First-principles data

We ran PET-OMat-S (machine-learned potential) on Nb2WMoO8 in Pmmm (remark: doubtful: it relaxed to a cell whose proportions differ from the given one's by over 8%) and found that its bulk elastic modulus is 206 GPa.
We ran MACE-MPA-0 (machine-learned potential) on Mg3GeZn2O6 in P1 and found that its bulk elastic modulus is 93 GPa.
When Cu3Br2I in I4/mmm is calculated with GFN1-xTB (tight binding), the bulk elastic modulus is 69 GPa.
We ran PBEsol on AgLa in Pm-3m and found that its bulk elastic modulus is 58 GPa. In the lab, it shows a bulk modulus of 48.9 GPa (270 K, from measured elastic constants).
We ran PBE on AlGa5P4As2 in P3m1 and found that its bulk elastic modulus is 65 GPa.
We ran PET-OMat-S (machine-learned potential) on ordered Hg0.2Cd0.8S in R3m and found that its bulk elastic modulus is 53 GPa.
When ordered Sn0.5Si0.5Se2 in Fmm2 is calculated with MACE-MPA-0 (machine-learned potential), the bulk elastic modulus is 15 GPa.
We ran PET-OMat-S (machine-learned potential) on AgCoTbB2 in I-4m2 and found that its bulk elastic modulus is 150 GPa.
When GeSi5 in P3m1 is calculated with PBEsol, the bulk elastic modulus is 90 GPa.
When fcc Ir in Fm-3m is calculated with PBE, the bulk elastic modulus is 351 GPa. As measured, it has a bulk modulus of 355 GPa.
We ran SevenNet-0+D3(BJ) (machine-learned potential) on wurtzite cadmium(II) selenide and found that its bulk elastic modulus is 51 GPa. Experimentally, CdSe (P63mc) has a bulk modulus of 53 GPa (wurtzite).
When In3Al3P2Sb4 in P3m1 is calculated with PET-MAD-S 1.6 (machine-learned potential), the bulk elastic modulus is 52 GPa.
We ran SevenNet-0 (machine-learned potential) on NiCo2Ru3 in P-3m1 and found that its bulk elastic modulus is 245 GPa.
When YAg2 in P6/mmm is calculated with PBEsol, the bulk elastic modulus is 77 GPa.
When YAlN2 in P-4m2 is calculated with PET-MAD-S 1.6 (machine-learned potential), the bulk elastic modulus is 146 GPa.
We ran PET-OMat-S (machine-learned potential) on LuScMn2O6 in P-3m1 and found that its bulk elastic modulus is 168 GPa.